First-principles data

[PBEsol+D3(BJ)] MgCdTe2 (space group P-4m2): average volume per atom = 32.3 Å^3/atom
[r²SCAN] barium monogermanide (space group Cmcm): average volume per atom = 33.1 Å^3/atom; vs experiment: volume = 32.45 Å³/atom (diffraction)
[GGA-PBEsol] tetragonal BaNi2As2 (space group I4/mmm): average volume per atom = 19.3 Å^3/atom
[r²SCAN] Li4ICl3 (space group Pm-3m): average volume per atom = 19.7 Å^3/atom
[DFT-LDA] Y3Tl2Zn (space group P-3m1): average volume per atom = 23.9 Å^3/atom
[PET-OMAD-S (machine-learned potential)] Zn4Se3S (space group P-43m): average volume per atom = 21.5 Å^3/atom
[r²SCAN] 3C-silicon carbide (space group F-43m), +3% uniaxial strain along [111]: average volume per atom = 10.7 Å^3/atom; vs experiment: unstrained SiC (F-43m): volume = 10.35 Å³/atom (diffraction)
[rev-vdW-DF2] Pb2CdS2Se (space group P-3m1): average volume per atom = 25.9 Å^3/atom
[r²SCAN] TaReMoP3 (space group P-6): average volume per atom = 14.7 Å^3/atom
[r²SCAN] LuBi2O4I (space group P4/mmm): average volume per atom = 18.2 Å^3/atom; vs experiment: volume = 17.89 Å³/atom (diffraction)
[PET-OMAD-S (machine-learned potential)] barium monosilicide (space group Cmcm): average volume per atom = 30.3 Å^3/atom; vs experiment: volume = 30.97 Å³/atom (diffraction)
[GGA-PBEsol] silver aluminum sulfide (space group P3m1): average volume per atom = 17.9 Å^3/atom; vs experiment: volume = 18.14 Å³/atom (diffraction)